Simulation summary

We ran DFT-r2SCAN on AcCa2O6Ru (space group P21, #4) and found that its volume is 13.6 Å³ per atom.

We ran r2SCAN+U on FeO10Sr9 (space group R-3m, #166) and found that its calculated least direct gap is 3.24 eV.

When Hf2Ni2Os3Ti3 (space group Cmcm, #63) is calculated with DFT-r2SCAN, the density is 12.77 g/cm³, the energy above competing phases is 133 meV/atom, the cohesive energy is 6.59 eV/atom and the states at Fermi level is 0.57 per eV per atom.

Experimentally, S3SnTl2 (monoclinic, C2/m) has a density of 6.3 g/cm³ (calculated from lattice parameters, X-ray density). We ran DFT-r2SCAN on S3SnTl2 (space group Pnma, #62) and found that its density is 6.35 g/cm³, its energy above competing phases is -7 meV/atom and its cohesive energy is 3.21 eV/atom.

As measured, PdCl2 (orthorhombic, Pnnm) has a density of 4 g/cm³ (291 K). As measured, PdCl2 (phase not stated) has a cohesive energy of 2.83 eV per atom (heats of formation). We ran r2SCAN+rVV10 on PdCl2 (space group C2/m) and found that its density is 4.29 g/cm³, its energy above competing phases is 41 meV/atom and its cohesive energy is 3.03 eV/atom.

When SbSeCl (space group R-3m) is calculated with optB86b-vdW, the net magnetic moment is 0.00 μB per atom.

Experimentally, CaMgSi2O6 (diopside, C2/c) has a formation enthalpy of -3200.5 kJ/mol (298 K). When diopside (calcium magnesium metasilicate) (space group C2/c, #15) (without spin polarization) is calculated with DFT-PBE, the formation energy is -2.91 eV per atom.

When MnCoRhAs (space group F-43m) is calculated with DFT-r2SCAN, the largest atomic moment is 3.73 μB, the magnetisation is 1.31 T, the size of the spin polarisation at Fermi level is 85 % and the lead of parallel spins over the best other order is 198.1 meV per magnetic atom.

We ran r2SCAN+rVV10 on 1T-SnSe2 (space group P-3m1) and found that its exfoliation energy is 16.7 meV/Å².

We ran DFT-r2SCAN on Cr3O17Ru3Sr5 (space group Cm, #8) and found that its net magnetic moment is 0.00 μB per atom.

When PNH3Cl3 (space group P21/m) (no spin) is calculated with r2SCAN+D4, the density is 1.95 g/cm³.

When CrOCl (Pmmn) is measured, the formation enthalpy is -139 kcal/mol. We ran DFT-PBE on chromium(III) oxychloride (space group Pmmn, #59) and found that its formation energy is -1.60 eV per atom.

When I6PtTl2 (space group P4/mnc, #128) is calculated with r2SCAN+rVV10, the density is 7.02 g/cm³, the energy above competing phases is -37 meV/atom and the cohesive energy is 2.62 eV/atom.

When AlGd2Ge2 (C2/c) is measured, the volume is 21.62 Å³/atom (diffraction). We ran DFT-r2SCAN on AlGd2Ge2 (space group C2/c, #15) and found that its volume is 21.7 Å³ per atom.

When NaPS3 (space group P21/m) is calculated with DFT-r2SCAN, the bulk modulus is 13 GPa.

We ran DFT-r2SCAN on potassium hexafluoroiridate(IV) (space group P-3m1, #164) and found that its calculated least direct gap is 0.56 eV.